First-principles data

formula, symmetry, case, experimental value, functional, remark, result
titanium silicide (Ti5Si4), "P41212, No. 92", chlorine interstitial (Cl_i), -, r2SCAN meta-GGA, -, binding energy of one added Cl atom -1.98 eV; volume that one added Cl atom takes up 19.7 Å³; change of the cell's net moment with one Cl atom added 0.00 μB
La3Ru2B2N3, "I4/mmm, No. 139", -, -, r2SCAN meta-GGA, -, net moment 0.00 μB per atom
monoclinic HfO2, -, yttrium atom occupying a hafnium lattice site (Y_Hf), -, the study of a defect in DD-RSH-CAM (with r2SCAN's lattice and size correction), -, "defect's donor level by DD-RSH-CAM, below the conduction-band bottom 5.39 eV; defect's acceptor level by DD-RSH-CAM, above the valence-band top 1.48 eV; defect's deepest level by DD-RSH-CAM, from the nearer band edge 1.48 eV"
intermetallic YIr2In7(105) slab, "I4/mmm, No. 139", -, -, r2SCAN+rVV10, -, work function 4.09 eV
Nb36Ga17C18As, "P-6m2, No. 187", -, -, r2SCAN meta-GGA, -, volume 14.4 Å³ per atom
Hf8Ti24N32Cl, "Amm2, No. 38", without spin polarization, -, r2SCAN meta-GGA, -, energy of formation -1.80 eV per atom
stannite Cu2CdSiTe4(001) slab, -, -, -, the study of adsorption in HSE06+D4 (starting from r2SCAN's structures), at this coverage, adsorption energy of H by HSE06+D4 0.92 eV
Mn16Si15O45(CO3), "P1, No. 1", (10-1) surface, -, r2SCAN+U, -, surface energy 0.89 J/m²
FeB-type TiSi, Pnma, -, -, r2SCAN meta-GGA, -, mean energy of a set of vacancies 2.34 eV
palladium telluride (Pd3Te), "I-4, No. 82", (231) surface, -, r2SCAN meta-GGA, -, surface energy 0.79 J/m²
yttrium gallium aluminum arsenide (YGa15Al16As32), "I-42m, No. 121", -, -, r2SCANh, -, energy of formation -0.57 eV per atom
Lu3SbO7, "Cmcm, No. 63", -, -, r2SCAN+rVV10, -, net moment 0.00 μB per atom
1T-NiTe2(0001) slab, -, without spin polarization, "work function 4.5 eV (single crystal, (0001) face, 300 K, low-energy cutoff in two-photon photoemission)", optB86b-vdW, -, work function 4.77 eV
AgNbO3, Cmcm, -, -, "HSE06 with spin-orbit coupling where it matters, over all directions", -, mean electron mass 0.45 electron masses
IO3, "P-1, No. 2", -, -, r2SCAN+D4, -, volume 13.6 Å³ per atom
ZnAlSbTe, R3m, start: r²SCAN, -, G₀W₀@r2SCAN, -, least direct gap by G0W0 from r2SCAN 2.28 eV; excess of the least direct gap over the band gap by G0W0 from r2SCAN 0.00 eV
gallium aluminum antimonide (GaAlSb2), "R3m, No. 160", -, -, HSEsol, -, calculated band gap 1.04 eV
intermetallic Tm3Au3Bi4, "I-43d, No. 220", -, -, r2SCAN meta-GGA, 4f moments left out, net moment 0.00 μB per atom
Nd3S2Br5(010) slab, "Pnma, No. 62", -, -, r2SCAN+rVV10, 4f levels left out, ionization potential 7.26 eV
zinc beryllium telluride (ZnBeTe2), "P-4m2, No. 115", -, -, r2SCAN+rVV10, -, binding energy of a hydrogen-like donor 49.6 meV; orbital radius of a hydrogen-like donor 15.4 Å; static permittivity that screens a point charge 9.4
intermetallic Fe2CrAl, "Fm-3m, No. 225", -, -, r2SCAN meta-GGA, -, density 6.59 g/cm³; energy above competing phases 176 meV/atom; cohesive energy 4.10 eV/atom; states at Fermi level 0.60 per eV per atom
CaHf15Ge16, Cm, -, -, r2SCAN meta-GGA, -, bulk modulus 129 GPa
intermetallic MnFe3Al4, "I4/mmm, No. 139", -, -, r2SCAN meta-GGA, -, volume 12.8 Å³ per atom
Sm2Ta3O8S2, "Pbam, No. 55", -, -, r2SCAN meta-GGA, -, density 8.02 g/cm³; energy above competing phases 8 meV/atom